Ta2CN (Cmc21) / DFT (r2SCAN) / formation energy: -0.84 eV per atom
ordered Cs₀.₂₅K₀.₂₅Li₀.₅Cl (Cmmm, orthorhombic) / HISS+SOC (remark: doubtful) / hole mass (harmonic mean over directions): 1.433 m_e
iron boride (FeB) (Cmcm, orthorhombic) / AM05 / calculated band gap: 0.00 eV; vs lab value: FeB (Pnma): band gap = 0 eV (a metal, no gap)
Ga₆InAs₅Sb₂ (Imm2, orthorhombic), -1% biaxial strain parallel to (001) / DFT (PBEsol) / lowest optical phonon at the zone centre (negative if imaginary): 30.55 cm⁻¹
CuC2N2Se2 (P-1), on the lattice of CuC2N2S2 / r2SCAN+D4 / largest spin moment on one atom: 0.498 μB
vanadium niobium carbide (VNbC₂) (Pmm2, orthorhombic) / hybrid DFT (HSE06) / calculated band gap: 0.00 eV
Sb₄Se₃ (R-3m, rhombohedral) / optPBE-vdW / elastic constant C44: 21.74 GPa / Poisson's ratio (Hill average): 0.253
strontium magnesium zinc silicide (SrMgZn₂Si₂) (P-3m1, trigonal) / DFT (r2SCAN) (remark: doubtful) / resistivity from phonons at 300 K (in the basal plane): 61.69 μΩ cm / resistivity from phonons at 300 K (along c): 131.0 μΩ cm / electron-phonon coupling constant λ: 0.299 / electrons' mean free path at 300 K: 12.61 nm
Au3Cu (I4/mmm), +2.4% biaxial strain in the (100) plane / hybrid DFT (HSE06) / volume: 16.4 Å³ per atom; vs lab value: unstrained Au3Cu (Pm-3m): volume = 15.58 Å³/atom (diffraction)
Ga₂In₂BAs₅ (I-4m2, tetragonal), +1.5% strain applied along the [110] axis / GAM (remark: without LO-TO splitting) / highest zone-center phonon: 508 cm⁻¹
Y₄SbS₃ (Cmmm, orthorhombic) / hybrid DFT (HSE06) / bulk modulus: 87 GPa
MgCd2Zn2Se5 (I-4m2) / optB88-vdW / electron effective mass: 0.09 electron masses
hafnium niobium tungsten phosphide (HfNb₂WP₄) (Pmm2, orthorhombic) / DFT (PBEsol) (remark: doubtful) / phonon-limited resistivity at 300 K: 56.7 μΩ cm
PbSnCa₆NF (F-43m, cubic) / DFT (LDA) / shear modulus (Hill average): 45.09 GPa / Young's modulus (Hill average): 106.2 GPa / highest zone-centre vibration of the computed cell: 446.5 cm⁻¹ / energy of mixing from Ca6Pb2NF and Ca6Sn2NF in the Fm-3m structure: 0.283 meV/atom / Poisson's ratio (Hill average): 0.178 / longitudinal speed of sound in a polycrystal: 5.044 km/s
Li₂GeSe₂Te (Imm2, orthorhombic) / DFT (PBEsol) / electron effective mass: 0.30 electron masses
Zn₅MgS₄Se₂ (P3m1, trigonal), +1% biaxial strain parallel to (0001) / DD-PBE0 / calculated band gap: 2.95 eV
YRh2GeAs (I4mm) / MACE-MPA-0 (machine-learned potential) / lowest optical phonon at the zone centre (negative if imaginary): 96.67 cm⁻¹
TiNiAl₄ intermetallic (Amm2, orthorhombic) / DFT (LDA) / volume: 14.0 Å³ per atom
potassium sodium nitride (KNa₂N₉) (C2/m, monoclinic) / DFT (PBEsol) / mean electronic relative permittivity: 2.331 / long-wavelength refractive index (mean over directions): 1.527
cobalt aluminum indium germanide (Co₄AlIn₂Ge) (Pmmm, orthorhombic), +4.5% biaxial strain parallel to (001) / GAM / volume: 14.6 Å³ per atom
zirconium indium nitride (Zr₃InN) (Pm-3m, cubic) / DFT (r2SCAN) (remark: without LO-TO splitting) / highest zone-center phonon: 482 cm⁻¹
As2OSeS (P1) / r2SCAN+D3(BJ) / calculated smallest direct gap: 1.141 eV
MgIn2GeN4 (I-42m) / PET-MAD-S 1.6+D3(BJ) (machine-learned potential) / lowest optical phonon at the zone centre (negative if imaginary): 143.6 cm⁻¹ / mean lattice thermal conductivity at 300 K: 60.93 W/(m K) / lattice thermal conductivity across the c axis at 300 K: 63.21 W/(m K) / lattice thermal conductivity along the c axis at 300 K: 56.37 W/(m K) / mean lattice thermal conductivity at 300 K with a single isotope of each element: 63.41 W/(m K)
ordered Mg₀.₂Zn₀.₈Se₀.₈Te₀.₂ (Cm, monoclinic) / DFT (r2SCAN) / lattice constant a: 13.65 Å / lattice constant b: 4.113 Å / lattice constant c: 10.07 Å / density: 4.932 g/cm³ / mean distance to the nearest neighbour: 2.481 Å / β of the conventional cell: 119.7 °